Computed values

At the PBE level, MnFe2Si (R-3m) (remark: doubtful) shows a net magnetic moment μ of 0.0 Bohr magnetons per atom. When MnFe2Si (Fm-3m) is measured, the saturation moment per atom is 0.55 μB (polycrystal, 3 K, vibrating sample magnetometry).

At the r²SCAN level, tetragonal K3NiF5 (P4/mbm) shows a net magnetic moment μ of 0.2 Bohr magnetons per atom.

According to rev-vdW-DF2, trigonal WVSe2Te2 (P3m1) has a net magnetic moment μ of 0.1 Bohr magnetons per atom.

At the RPBE level, hexagonal Na2VCS (P-6m2) shows a net magnetic moment μ of 0.3 Bohr magnetons per atom.

According to PBEsol, hexagonal Cr4AlPbC2 (P-6m2) has a net magnetic moment μ of 0.3 Bohr magnetons per atom.

At the optB86b-vdW level, L12 Ni3Fe (Pm-3m) shows a net magnetic moment μ of 1.2 Bohr magnetons per atom. When it is measured, the saturation moment per atom is 1.183 μB (magnetic induction).

At the BLYP level, cubic perovskite KMnF3 (Pm-3m) (-1% biaxial strain in the (001) plane) shows a net magnetic moment μ of 0.0 Bohr magnetons per atom.

According to PBEsol, tetragonal VHf2NbO8 (I-4) has a net magnetic moment μ of 0.2 Bohr magnetons per atom.

At the PBEsol level, rhombohedral MnFeTi2O6 (R3) (remark: not the ground state) shows a net magnetic moment μ of 0.9 Bohr magnetons per atom.

According to r²SCAN, ZnMnF5 (C2/c) has a net magnetic moment μ of 0.0 Bohr magnetons per atom.

At the PBEsol level, NiO (R-3m) (+5.4% shear strain between [1-100] and [0001]) shows a net magnetic moment μ of 0.0 Bohr magnetons per atom.

According to PBE, hexagonal CoCu (P-6m2) (under biaxial strain of +0.75% in the (10-10) plane) has a net magnetic moment μ of 0.8 Bohr magnetons per atom.